La2Si3O9 (space group P63/m) | an estimate of Ce³⁺'s light (PBEsol ΔSCF and a learned potential's force constants, scaled to measurement) | predicted energy of the 5d–4f luminescence of Ce³⁺ 2.90 eV
Sr(N$_{3}$)Cl (space group P2$_{1}$/m) | an estimate of Ce³⁺'s light (r2SCAN+U ΔSCF and a learned potential's force constants, scaled to measurement) | predicted energy of the 5d–4f luminescence of Ce³⁺ 3.70 eV
orthorhombic CaHfO3 (space group Pnma) | an estimate of Ce³⁺'s light (r2SCAN+U ΔSCF and a learned potential's force constants, scaled to measurement) | predicted energy of the 5d–4f luminescence of Ce³⁺ 3.28 eV
calcium lanthanum gallium oxide CaLaGa$_{3}$O$_{7}$ (space group Cmm2) | an estimate of Ce³⁺'s light (r2SCAN+U ΔSCF and a learned potential's force constants, scaled to measurement) | predicted energy of the 5d–4f luminescence of Ce³⁺ 3.12 eV